First-principles data

Q: What does PBE give for TiO2(B) [#12] (+3.6% uniaxial strain parallel to [001])?
A: The lattice constant a is 12.16 Å, the lattice constant b is 3.739 Å, the lattice constant c is 6.864 Å, the density is 3.572 g/cm³, the mean distance to the nearest neighbour is 1.862 Å and the shortest distance from Ti to its first shell of neighbours is 1.784 Å.
Measurements on TiO2 (C2/m) find a = 12.197, b = 3.754, c = 6.535 Å (on the paper's own axes). Measurements on unstrained TiO2 (TiO2(B), monoclinic, C2/m) find a density of 3.73 g/cm³.

Q: What does PBE give for Na2CO3 [C2/m] (+0.75% biaxial strain in the (001) plane)?
A: The lattice constant a is 9.026 Å, the lattice constant b is 5.380 Å, the lattice constant c is 6.102 Å, the density is 2.432 g/cm³, the mean distance to the nearest neighbour is 1.694 Å and the shortest distance from O to its first shell of neighbours is 1.302 Å.
Experimentally, Na2CO3 (C2/m) has a = 8.905, b = 5.237, c = 6.045 Å (on the paper's own axes). Experimentally, unstrained Na2CO3 (natrite, C2/m) has a density of 2.55 g/cm³.

Task: estimate the PBEsol result for monoclinic La2TaAsO8 [#8] (-3% (001) biaxial strain).
Answer: lattice constant a 13.66 Å, lattice constant b 3.789 Å, lattice constant c 5.772 Å, density 7.357 g/cm³, mean distance to the nearest neighbour 1.960 Å and shortest distance from O to its first shell of neighbours 1.777 Å

Task: estimate the PBE result for beta-Sn [#141] (-1.5% (001) biaxial strain).
Answer: lattice constant a 5.843 Å, lattice constant c 3.261 Å, density 7.082 g/cm³, mean distance to the nearest neighbour 3.033 Å, shortest distance from Sn to its first shell of neighbours 3.033 Å and longest distance from Sn to its first shell of neighbours 3.261 Å
Experimentally, unstrained Sn (white tin (tetragonal), I41/amd) has a = 5.82, c = 3.16 Å. Experimentally, unstrained Sn (white tin, I41/amd) has a density of 7.3 g/cm³ (293 K).

Task: estimate the PBEsol result for tetragonal BaSrHf2O6 [#123] (-1% uniaxial strain parallel to [001]).
Answer: lattice constant a 4.141 Å, lattice constant c 8.184 Å, density 8.022 g/cm³, mean distance to the nearest neighbour 2.222 Å, shortest distance from Sr to its first shell of neighbours 2.874 Å and longest distance from Sr to its first shell of neighbours 2.928 Å

Q: What does PBE give for tetragonal Nb2SiN [#123]?
A: The lattice constant a is 3.391 Å, the lattice constant c is 4.868 Å, the density is 6.760 g/cm³ and the mean distance to the nearest neighbour is 2.398 Å.

Q: What does PBE give for monoclinic Ga2TiO5 [#15] (-0.8% uniaxial strain parallel to [010])?
A: The lattice constant a is 10.15 Å, the lattice constant b is 4.989 Å, the lattice constant c is 7.076 Å, the density is 5.281 g/cm³, the mean distance to the nearest neighbour is 1.928 Å and the shortest distance from O to its first shell of neighbours is 1.881 Å.

Q: What does PBE give for TaWN2 [Imm2] (+1% biaxial strain in the (001) plane)?
A: The lattice constant a is 2.953 Å, the lattice constant b is 5.835 Å, the lattice constant c is 5.012 Å, the density is 15.11 g/cm³, the mean distance to the nearest neighbour is 2.212 Å and the shortest distance from Ta to its first shell of neighbours is 2.228 Å.